First-principles data

SCAN predicts that NbWPd8 in P4/m has an optical reflectivity at a wavelength of 589 nm of 61.51 %, a RI at 589 nm of 4.800, an Im(ñ) at 589 nm of 4.030, a RI at 193 nm of 0.899 and an Im(ñ) at 193 nm of 2.136.
PBEsol gives post-perovskite Fe2O3 in Cmcm, No. 63 (under biaxial strain of -1.2% in the (010) plane) a density of states N(E) averaged over approximately EF ± 0.2 eV of 0.823 states/eV per atom, a spin polarisation of the electronic states near the Fermi level of -84.20 % and a highest spin magnetic moment among all atomic sites of 3.701 μB. In experiments on unstrained Fe2O3 (α, corundum, R-3c), the ordered moment is 5 μB (for Fe).
r2SCAN+SOC gives W2Mo in Cmcm, No. 63 a density of states N(E) averaged over approximately EF ± 0.2 eV of 0.431 states/eV per atom.
HSE06 predicts that Ta2Nb4FeIr in Pm, No. 6 (same cell size and shape as Ta2V4FeIr) has a theoretical energy gap of 0.0 eV.
LDA predicts that KTaO3 in Pm-3m, No. 221 has a compression modulus of 218 GPa. Experimentally, it has a bulk modulus of 235 GPa (cubic perovskite, adiabatic).
PBEsol predicts that Sb3Ga3N5As in P3m1, No. 156 has a density of states N(E) averaged over approximately EF ± 0.4 eV of 0.238 states/eV per atom.
PET-MAD-S 1.6 (machine-learned potential) predicts that RuRh2In3 in I4/mmm, No. 139 has a mean atomic volume of 16 Å^3/atom.
HSE06+D3 predicts that IrSF in P3m1, No. 156 has a mean atomic volume of 16 Å^3/atom.
mBEEF gives RbCd4P2Sb in R-3m, No. 166 a ΔHf of -0.3 eV/atom.
r2SCAN predicts that MgVO3 in Cmcm, No. 63 has an optical reflectivity at a wavelength of 589 nm of 14.32 %, a RI at 589 nm of 2.187, an Im(ñ) at 589 nm of 0.228 and a RI at 193 nm of 1.966.
revPBE0 gives InGaAl5P7 in R3m (-1% biaxial strain in the (0001) plane) a mean atomic volume of 21 Å^3/atom.
PBEsol+SOC gives USiS in P4/nmm (+0.8% biaxial strain in the (001) plane) a net magnetization of 0.4 μB per atom.
r2SCAN gives tetragonal PbTiO3 in P4mm, No. 99 a harmonic mean of the directional hole effective masses of 0.540 mₑ.
BEEF-vdW gives Ta5CuAl4 in P4/mmm, No. 123 a mean atomic volume of 17 Å^3/atom.
r2SCAN+rVV10 gives V7Fe in I4/mmm, No. 139 a density of states N(E) averaged over approximately EF ± 0.2 eV of 1.061 states/eV per atom.
MACE-MPA-0 (machine-learned potential) predicts that TiGa7 in Fm-3m, No. 225 has a mean atomic volume of 17 Å^3/atom.
SCAN gives Ta3Pt2 in I4/mmm, No. 139 a density of states N(E) averaged over approximately EF ± 0.2 eV of 0.688 states/eV per atom.
HSE06 predicts that Mg2V2O7 in P-1 (+1.5% biaxial strain in the (001) plane) has a mean atomic volume of 12 Å^3/atom. In experiments on unstrained Mg2V2O7 (P-1), the volume is 12.13 Å³/atom (diffraction).
PBEsol predicts that TiNi2Pd in P4/mmm, No. 123 has a mean atomic volume of 12 Å^3/atom.
r2SCAN gives Mg2LaTaO6 in R-3, No. 148 (+1% [11-20] uniaxial strain) an E_strain of 0.836 meV/atom and a σ (uniaxial, tension positive) of 2.225 GPa.
PBEsol gives TiRhCoTl in I-4m2, No. 119 a ΔHf of -0.2 eV/atom.
LDA gives RbAlS2 in P42/m, No. 84 a me* of 0.36 mₑ.
SevenNet-l3i5 (machine-learned potential) predicts that MgGeTeO6 in P312, No. 149 (remark: without LO-TO splitting) has a top zone-centre optical mode of 670 cm^-1.
HSE06+D3(BJ) gives Mo2VSe4Te2 in P3m1, No. 156 a highest spin magnetic moment among all atomic sites of 1.319 μB.